Calculated properties

r2SCAN run on RhCo2NiAl4 [R-3m] finished: a-axis lattice constant = 4.088 Å, lattice parameter c = 20.07 Å
r2SCAN+rVV10 run on 1T-ZrTe2 [P-3m1] finished: a-axis lattice constant = 3.983 Å, lattice parameter c = 6.739 Å [lab value: a = 3.95 Å (CdI2 type)]
r2SCAN run on trigonal Co2TiP2 [No. 164], Fe dopant on a Co site, 25% Fe-doped finished: a-axis lattice constant = 3.594 Å, lattice parameter c = 5.742 Å, avg. dopant–NN distance (4 neighbors) = 2.161 Å, relative change in mean atomic volume = 0.214 %
PBEsol run on Fe3PtAl4 [P4/mmm] finished: a-axis lattice constant = 4.085 Å, lattice parameter c = 5.796 Å, calculated density = 8.078 g/cm³, average nearest-neighbor distance = 2.481 Å, mean separation ⟨d⟩ between platinum and its 8 closest neighbors = 2.554 Å
r2SCAN+rVV10 run on rhombohedral Ge2Bi2Te5 [No. 160], Mg dopant on a Bi site (site 1 of 2), 12.5% Mg-doped finished: a-axis lattice constant = 4.241 Å, lattice parameter c = 53.88 Å, avg. dopant–NN distance (6 neighbors) = 2.985 Å, relative change in mean atomic volume = -1.825 %
r2SCAN run on Ti5Te [Cmmm] finished: a-axis lattice constant = 4.018 Å, lattice parameter b = 13.18 Å, lattice parameter c = 4.007 Å
HSE06 run on titanite-type CaGe2O5 [No. 15], Co dopant on a Ca site, 1/4 substitution finished: a-axis lattice constant = 6.547 Å, lattice parameter b = 8.697 Å, lattice parameter c = 6.921 Å, avg. dopant–NN distance (7 neighbors) = 2.313 Å, relative change in mean atomic volume = -1.650 %
r2SCAN run on YTaAl [P4/nmm] finished: a-axis lattice constant = 4.098 Å, lattice parameter c = 8.093 Å, calculated density = 7.255 g/cm³, average nearest-neighbor distance = 2.878 Å, shortest nearest-neighbor distance = 2.812 Å
r2SCAN+rVV10 run on tetragonal PbO [No. 87], Cu dopant on a Pb site, 1/12 substitution finished: a-axis lattice constant = 10.08 Å, lattice parameter c = 3.437 Å, avg. dopant–NN distance (3 neighbors) = 1.862 Å, relative change in mean atomic volume = -2.774 %
PBEsol run on trigonal Sn2MnBa3O9 [No. 164], Nb dopant on a Sn site, 1/4 substitution finished: a-axis lattice constant = 5.720 Å, lattice parameter c = 7.018 Å, avg. dopant–NN distance (6 neighbors) = 1.993 Å, relative change in mean atomic volume = 0.769 %
PBEsol run on orthorhombic Sn2BaF5I [No. 51], Cl dopant on a F site (site 3 of 3), 1/20 substitution finished: a-axis lattice constant = 9.250 Å, lattice parameter b = 4.293 Å, lattice parameter c = 9.207 Å, mean separation between the doped site and its nearest neighbour (NN) = 2.573 Å, relative change in mean atomic volume = 3.147 %
PBEsol run on HoBi2O4Cl [P4/mmm] finished: a-axis lattice constant = 3.840 Å, lattice parameter c = 8.841 Å [lab value: a = 3.849, c = 8.885 Å (diffraction)]
r2SCAN run on hexagonal Pt2B [No. 194], Co dopant on a Pt site, 1/16 substitution finished: a-axis lattice constant = 2.921 Å, lattice parameter c = 10.26 Å, avg. dopant–NN distance (3 neighbors) = 2.184 Å, relative change in mean atomic volume = -1.219 %
PBEsol run on monoclinic Ni9Hf2Mg [No. 12] finished: a-axis lattice constant = 8.239 Å, lattice parameter b = 4.757 Å, lattice parameter c = 8.246 Å
r2SCAN run on monoclinic ordered Ta0.5Nb0.5P [No. 7] finished: a-axis lattice constant = 4.712 Å, lattice parameter b = 9.424 Å, lattice parameter c = 6.176 Å
HSE06 run on monoclinic LiO [No. 12], Mg dopant on a Li site, 12.5% Mg-doped finished: a-axis lattice constant = 5.663 Å, lattice parameter b = 3.493 Å, lattice parameter c = 4.018 Å, avg. dopant–NN distance (5 neighbors) = 2.020 Å, relative change in mean atomic volume = 6.309 %
r2SCAN run on monoclinic Al3Ir2Ca2 [No. 12] finished: a-axis lattice constant = 10.77 Å, lattice parameter b = 4.029 Å, lattice parameter c = 7.256 Å, calculated density = 6.499 g/cm³, average nearest-neighbor distance = 2.650 Å, β (conventional cell) = 117.7 °
HSE06 run on rhombohedral Zn6CdSe3Te4 [No. 160] finished: a-axis lattice constant = 4.251 Å, lattice parameter c = 73.19 Å
r2SCAN run on TaPt4 [C2/m] finished: a-axis lattice constant = 8.909 Å, lattice parameter b = 3.925 Å, lattice parameter c = 6.300 Å
r2SCAN run on Sr4Au3Bi [I4/mmm] finished: a-axis lattice constant = 5.540 Å, lattice parameter c = 15.46 Å
r2SCAN run on cubic TlHgKTe [No. 216] finished: a-axis lattice constant = 8.174 Å
r2SCAN run on orthorhombic SnSrO3 [No. 74], Y dopant on a Sr site, 1/6 substitution finished: a-axis lattice constant = 5.771 Å, lattice parameter b = 8.109 Å, lattice parameter c = 5.764 Å, avg. dopant–NN distance (5 neighbors) = 2.328 Å, relative change in mean atomic volume = 1.137 %
PBEsol run on tetragonal Cr2NiO4 [No. 141], Li dopant on a Ni site, 1/4 substitution (remark: doubtful) finished: a-axis lattice constant = 5.807 Å, lattice parameter c = 8.215 Å, avg. dopant–NN distance (4 neighbors) = 1.950 Å, relative change in mean atomic volume = 0.087 %
PBEsol run on D022 Al3Ti, vanadium dopant on a Ti site, 1/9 substitution finished: a-axis lattice constant = 3.805 Å, lattice parameter c = 8.531 Å, avg. dopant–NN distance (12 neighbors) = 2.784 Å, relative change in mean atomic volume = -0.846 %